Calculated properties

r²SCAN run on SnIn2Sc (space group P4/mmm) finished: bulk modulus = 65 GPa
r2SCAN+rVV10 run on (010) SnTiO4 surface (space group Cmmm) finished: ionization energy = 7.48 eV
r²SCAN run on (110) GaAu11Sr surface (space group C2/m) (remark: on the SrAu3 side of (110), O next to Sr, H to Au) finished: barrier to splitting gaseous H2O in r2SCAN = 0.08 eV, barrier to splitting adsorbed H2O in r2SCAN = 0.97 eV, transition-state energy for splitting H2O in r2SCAN = 0.08 eV
r²SCAN run on (11-1) Cu8Li3 surface (space group P-1) finished: work function = 3.41 eV
r2SCAN+rVV10 run on KZn4As2P (space group P4/mmm), (100) surface finished: semilocal ionisation energy = 4.88 eV, semilocal electron affinity = 4.65 eV
HSE run on CdMgGe2N4 (space group Pc) finished: formation energy = -0.31 eV/atom
r2SCAN+rVV10 run on (010) RuHg12Mg3S16 surface (space group Fmm2) finished: surface energy = 0.45 J/m2
r2SCAN+U run on η-Mn3N2 (space group I4/mmm) finished: net magnetic moment = 0.00 μB/atom
r²SCAN run on GaNb3 (space group P4_2/n) finished: volume = 17.6 Å³/atom; vs observed: GaNb3 (Pm-3n): volume = 17.21 Å³/atom (diffraction)
r²SCAN run on (110) BeZnSi2N4 surface (space group Pc) (remark: may be polar) finished: surface energy = 2.18 J/m2
r²SCAN run on LaY17Ir6O36 (space group P1), (001) surface (remark: may be polar) finished: surface energy = 1.29 J/m2
r²SCAN run on Zn7CdS8 (space group F-43m), neutral vacancy on the zinc sublattice (VZn) finished: change of the net moment by a vacancy = 1.5 μB
r²SCAN run on Rb3YB2O6 (space group P-3m1) finished: density = 3.99 g/cm³, energy above competing phases = -17 meV/atom, cohesive energy = 5.64 eV/atom
HSE run on alpha-CaAlF5 (space group C2/c) finished: computed band gap = 9.63 eV
r²SCAN run on GdNiO3 (space group Pnma), neutral O vacancy finished: change of the net moment by a vacancy = 2 μB
the study of a defect (r2SCAN, along one configuration coordinate) run on HfC2N4 (space group Pbcn), gallium incorporated on the hafnium sublattice (GaHf) finished: width of the defect's emission band at half its height, at 300 K = 0.61 eV, defect's Huang-Rhys factor = 11.0
HSE run on Nb2Ca2O7 (space group P2_1/c) finished: computed least direct gap = 5.99 eV
r²SCAN run on AlCo2Fe2 (space group I4/mmm) finished: volume = 11.6 Å³/atom
G0W0 from HSE06 run on GaHg2AgSe4 (space group I-42m), start: HSE06 finished: least direct gap by G0W0 from HSE06 = 0.72 eV, excess of the least direct gap over the band gap by G0W0 from HSE06 = 0.00 eV
r²SCAN run on HfMgN2 (space group I4_1/amd) finished: net magnetic moment = 0.00 μB/atom
r2SCAN+U+rVV10 run on (011) cryolite-type CuNa3F6 surface finished: surface energy = 0.66 J/m2
r2SCAN+U run on scheelite-type CrLuO4 finished: bulk modulus = 166 GPa
r²SCAN run on Zr3NiO (space group Cmcm) finished: net magnetic moment = 0.00 μB/atom
r²SCAN run on MoVZr (space group Imma) (remark: 64% if the elements aren't told apart) finished: share of the equilibrium shape on its main form of face = 29 %